First-principles data

Formula, Symmetry, measured, Functional, Mean atomic volume [Å³ per atom]
orthorhombic gallium selenide Ga₂Se₅, Pnnm, -, r²SCANh, 25.9
FeNiAs6, C2/m, -, r²SCAN, 17.5
triclinic Fe₃Be₄Zn₅Si₆O₂₄, P1, -, r²SCAN+U, 10.2
rhombohedral ordered Sn₀.₅Ge₀.₅Te, R3̄m, -, r²SCAN, 31.8
monoclinic Sn₅AlLuCa₂Sr₃O₁₈, P2₁/m, -, HSE06, 12.2
Ba3Al2Sb4, Pnnm, -, r²SCAN, 37.0
triclinic Al₃Y₃La₃LiSe₁₄, P1, -, r²SCAN+rVV10, 24.4
rhombohedral lead lutetium tantalum oxide Pb₂LuTaO₆, R3, -, r²SCAN, 14.3
CaMn2Si2, I4/mmm, -, r²SCAN, 17.6
BeSiN2, P-4m2, BeSiN2 (Pna21): volume 8.36 Å³/atom (diffraction), HSE06, 8.2
GeS2, P-3m1, GeS2 (I-42d): volume 22.88 Å³/atom (diffraction), HSE06+D3, 18.8
monoclinic Sc₂LaBaTlS₆, Cc, -, r²SCAN, 24.8
triclinic bismuth zirconium titanium oxide Bi₈Zr₃Ti₅O₂₈, P1, -, HSE06, 13.7
Ni7Fe2S8, R-3m, -, r²SCAN, 15.2
TaIrGe, F-43m, -, r²SCAN, 17.9
LiVFeGe, F-43m, -, r²SCAN, 12.0
tetragonal intermetallic CaCu₄Cd₂, I4/mmm, -, r²SCAN, 16.9
monoclinic Li₆C₃Cl₂, P2₁/c, -, HSE06, 12.9
tetragonal magnesium cadmium arsenide Mg₂CdAs₂, I4₁/acd, -, r²SCAN, 24.3
tetragonal barium oxide Ba₃O₂, P4/nmm, -, r²SCAN+rVV10, 27.2
rhombohedral NbSi₂P₄, R3m, -, r²SCAN+D4, 19.3
trigonal silver indium rhodium oxide Ag₂InRhO₄, P3̄1m, -, HSE06, 13.7
monoclinic sodium erbium oxide NaErO₂, C2/c, volume 13.46 Å³/atom (diffraction), r²SCAN, 13.1
trigonal strontium lanthanum oxide Sr₂LaO₃, P3̄m1, -, r²SCAN, 17.1
tetragonal intermetallic Sc₂RhIn, P4/mmm, -, r²SCAN, 19.6
hexagonal lithium iridium tin silicide LiIr₂SnSi₂, P6₃/mmc, -, r²SCAN, 14.9
rhombohedral zinc vanadium oxide Zn₃V₂O₈, R3̄m, -, r²SCAN, 11.0
α-PbO2-type ZnF₂, -, ZnF2 (P42/mnm): volume 11.56 Å³/atom (diffraction), HSE06, 11.6
rhombohedral intermetallic TiW₆Re₃, R3̄m, -, r²SCAN, 15.5
Zn2AsI, I-42d, -, r²SCAN, 27.3
rhombohedral Ac₄SbS₃, R3̄m, -, r²SCAN, 31.0
orthorhombic barium dysprosium silver telluride BaDyAgTe₃, Cmcm, -, r²SCAN+rVV10, 31.9